Calculated properties

We ran r2SCAN on CdZn4S5 (space group I-4m2) and found that its effective mass of electrons is 0.19 m₀.

We ran PBE0@PBE on HfGeSi4N8 (space group I-4) and found that its calculated bandgap energy is 4.46 eV.

When Ca₂ScTaO₆ (calcium scandium tantalum oxide) (space group Pmm2, orthorhombic) is calculated with MACE-MPA-0 (machine-learned potential), the E_f is -3.23 eV per atom.

When GeSSe (space group P3m1, trigonal) is calculated with MACE-MPA-0+D3(BJ) (machine-learned potential), the elastic stiffness c44 is 6.93 GPa.

We ran GFN1-xTB (tight binding) on NaAg4Cl5 (space group C2/m) (remark: doubtful) and found that its directional harmonic mean hole mass ⟨1/mh*⟩⁻¹ is 1.627 m₀.

We ran PET-OMat-S (machine-learned potential) on Nb₃MoN₄ (niobium molybdenum nitride) (space group P6̄m2, hexagonal) and found that its GH is 194.2 GPa, its Hill-averaged Young's modulus is 485.0 GPa, its elastic stiffness c11 is 561.0 GPa, its elastic stiffness c12 is 186.3 GPa, its elastic stiffness c13 is 178.7 GPa and its elastic stiffness c33 is 698.5 GPa.

We ran rev-vdW-DF2 on B6N5As (space group R32) and found that its calculated minimum direct band gap is 1.598 eV.

Experimentally, SiC (P63mc) has a volume of 10.34 Å³/atom (8-layer polytype, diffraction). When 8H-SiC (space group P63mc) (started as P63mc (form 1)) is calculated with SevenNet-0 (machine-learned potential), the mean atomic volume is 10.5 Å3/atom.